DFT results

formula & symmetry & case & method & result & expt. \\
\hline
Rb3RhH6 & Fm-3m, No. 225 & at 3 GPa & r2SCAN & calculated min. direct gap 3.684 eV & - \\
C5N4 & R3c, No. 161 & +6.75% shear strain between [1-100] and [11-20] & vdW-DF-C09 & calculated min. direct gap 5.963 eV & - \\
alpha-Al4SiC4 & - & +1% uniaxial strain along [0001] & r²SCANh & calculated min. direct gap 2.761 eV & unstrained Al4SiC4 (hexagonal wurtzite-type Al4SiC4, P63mc): smallest direct gap 3.2 eV (phase modulated spectroscopic ellipsometry) \\
corundum-type indium(III) oxide & R-3c, No. 167 & +4.5% shear strain between [1-100] and [11-20] & HSE06 & calculated min. direct gap 2.703 eV; strain energy 5.912 meV per atom; τ 3.284 GPa & unstrained In2O3 (Ia-3): band gap 2.61 eV \\
Sr3Sb2O8 & R-3m, No. 166 & +2% biaxial strain in the (0001) plane & HSE06 & calculated min. direct gap 4.413 eV & - \\
Ca3In2O6 & I4/mmm, No. 139 & - & HSE06 & calculated min. direct gap 3.457 eV & - \\
Ti4Co3IrAs4 & P-43m & - & GW (G0W0@HSE06) & calculated min. direct gap 1.892 eV; median optical transition energy E_med 4.375 eV & - \\
LiH3O2 & C2/m & -0.75% biaxial strain in the (001) plane & r²SCANh & calculated min. direct gap 6.726 eV & - \\
C20H17ClN2O4 & P1, No. 1 & at 8 GPa & GW (G0W0@r²SCAN) & calculated min. direct gap 4.951 eV & - \\
In3Al3As4P2 & Cm, No. 8 & at 2 GPa & SCAN & calculated min. direct gap 1.410 eV & - \\
Li3PSSe3 & Cm, No. 8 & - & TASK & calculated min. direct gap 3.140 eV & - \\
KScSeTe & R3m, No. 160 & - & HSE06 & calculated min. direct gap 2.402 eV & - \\